- HgCr2O5 [Cmcm]: PBE+U a 3.471 angstrom, unit cell dimension b 11.07 angstrom, c 12.19 angstrom
- GeO2 [C2221]: DFT-PBEsol (remark: doubtful) mean nearest-neighbour (NN) spacing 1.757 angstrom, unit cell dimension b 9.053 angstrom, average Ge-site bond length (4 nearest neighbors) 1.764 angstrom
- MoReS2Se2 [P3m1], under 3 GPa pressure: PBE+D3(BJ) D(E) averaged from about 0.2 eV below to about 0.2 eV above EF 0.428 states/eV per atom
- K6MnO4 [P63mc], ferromagnetic (0001) sheets with alternating magnetization: vdW-DF-C09 largest atomic spin magnetic moment 4.052 Bohr magnetons
- AuAlSe2, freestanding sheet, biaxial in-plane strain ε = +1.5%: DFT-PBE E(ε) − E(0) 2.670 meV atom⁻¹, mean in-plane 2D stress (positive = tensile) 0.664 N/m
- GeTe, sheet: DFT-PBE IP 4.23 eV
- MgSnTa2O8 [Amm2]: DFT-PBE conduction-band effective mass 1.04 m_0
- TiIrO4 [Cmmm], -1% [001] uniaxial strain: MACE-MPA-0 (machine-learned potential) E(ε) − E(0) 0.793 meV atom⁻¹, uniaxial normal stress (compression negative) -2.191 GPa
- RhAl5 [Amm2], +3% uniaxial strain along [010]: vdW-DF-cx D(E) averaged from about 0.2 eV below to about 0.2 eV above EF 0.396 states/eV per atom
- Cr3O2Se [P-6m2], under 5 GPa pressure: DFT-PBEsol (remark: doubtful) D(E) averaged from about 0.4 eV below to about 0.4 eV above EF 0.841 states/eV per atom, near-EF spin polarization 46.87 %, largest atomic spin magnetic moment 3.219 Bohr magnetons
- Al2B2N3P [R3m]: PBE+D3 (remark: doubtful: it includes the strain energy of another functional's geometry) E_form -0.62 eV/atom
- WMo3S8 [Pmm2]: MACE-MPA-0+D3(BJ) (machine-learned potential) average volume per atom 17.9 A^3/atom
- GaBAs2 [P-6m2], fixed GaBP2 cell: rev-vdW-DF2 mean nearest-neighbour (NN) spacing 2.089 angstrom, average As-site bond length (3 nearest neighbors) 2.089 angstrom
- HfTi3O8 [C222], +3% biaxial strain in the (010) plane: MACE-MPA-0+D3(BJ) (machine-learned potential) E(ε) − E(0) 18.40 meV atom⁻¹, half-trace of the in-plane stress tensor (compression negative) 8.019 GPa
- Pt6SiGe2 [P-6]: TPSS (remark: doubtful: it includes the strain energy of another functional's geometry) E_form -0.45 eV/atom
- anatase-type zirconia, -3% biaxial (110) strain at constant perpendicular cell length: GW (G₀W₀@PBE) calculated bandgap energy 5.73 eV [lab value: unstrained ZrO2 (phase not stated): band gap 5.8 eV]
- Hf2Ti2AlN3 [P-3m1], +1.5% biaxial (0001) strain at constant perpendicular cell length: DFT-PBE calculated bandgap energy 0.00 eV
- ScI3O9 [P63]: HSE03 calculated direct band gap 4.525 eV [lab value: band gap 4.52 eV (UV-vis-NIR optical absorption edge)]
- HfGeO4 (hafnium germanate) [Cmmm]: r2SCAN+D3(BJ) average volume per atom 10.9 A^3/atom [lab value: HfGeO4 (I41/a): volume 10.34 Å³/atom (diffraction)]
- cubic strontium fluoride [Fm-3m], +1.5% (001) biaxial strain: GW (G₀W₀@PBE) calculated bandgap energy 9.77 eV
- β-silicon nitride [P63/m], P63 starting geometry: DFT-PBEsol calculated direct band gap 4.313 eV [lab value: Si3N4 (cubic spinel, Fd-3m): band gap 4.8 eV (powder, soft X-ray absorption and emission spectroscopy)]
- Hf3TiO8 [P-4m2]: DFT-r2SCAN E_form -3.69 eV/atom
- Hf2Zr2S3Se5 [P3m1]: DFT (LDA) average volume per atom 22.8 A^3/atom
- Y6ScInN8 [R-3m]: PET-OMat-S (machine-learned potential) bulk modulus B0 159 GPa
- cubic barium stannate [Pm-3m], +2.4% biaxial (110) strain at constant perpendicular cell length: DFT-PBE (remark: without LO-TO splitting) maximum zone-center phonon frequency (no LO-TO splitting) 522 cm-1 [lab value: BaSnO3 (cubic perovskite, Pm-3m): highest zone-centre phonon 723 cm⁻¹ (single crystal, LO3 mode, flux-grown, far-IR spectroscopy)]
- AlIn2N3 [P-3m1]: PET-OMat-S+D3(BJ) (machine-learned potential) minimum optical phonon frequency ω_min at the Γ point (imaginary modes negative) 112.4 cm-1
- rutile TiO2 [P42/mnm]: DFT (LDA) mh* (harmonic average over directions) 2.703 m_0 [lab value: TiO2 (anatase, I41/amd): hole mass 0.8 m_e (298 K)]
- TaNb2W4Al [P4/mmm]: PET-MAD-S 1.6 (machine-learned potential) average volume per atom 16.5 A^3/atom
- Sr2YRuO6 [R-3]: HSE06@PBE calculated bandgap energy 2.18 eV
- TaMoGeSi3 [Amm2], +0.75% (001) biaxial strain: DFT-PBEsol largest Mo–ligand distance in the first coordination shell 2.678 angstrom, strain along the (001) plane normal -0.308 %
- SiSn [Pmma], -3% uniaxial strain along [010], other dimensions held: DFT-PBE E(ε) − E(0) 9.457 meV atom⁻¹, uniaxial normal stress (compression negative) -3.568 GPa
- Ca2CoMoO6 [I4/m]: PBE+U total magnetic moment per atom 0.00 μB per atom